First-principles data

[PET-OMat-S (machine-learned potential)] α-NaS [P6̄2m]: cell volume per atom = 22.9 Å^3/atom; vs lab value: NaS (R-3m): volume = 26.23 Å³/atom (diffraction)
[SCAN] Cl₂Ni [P3̄m1], at 3 GPa: net spin moment = 0.67 μB/atom
[GGA-PBEsol] wurtzite GaP [P6₃mc]: cell volume per atom = 20.5 Å^3/atom; vs lab value: GaP (F-43m): volume = 20.24 Å³/atom (diffraction)
[GGA-PBE] As₂AuCoS₂ [P2₁]: minimum first-shell distance around As = 2.324 angstrom, maximum first-shell bond length around arsenic = 2.632 angstrom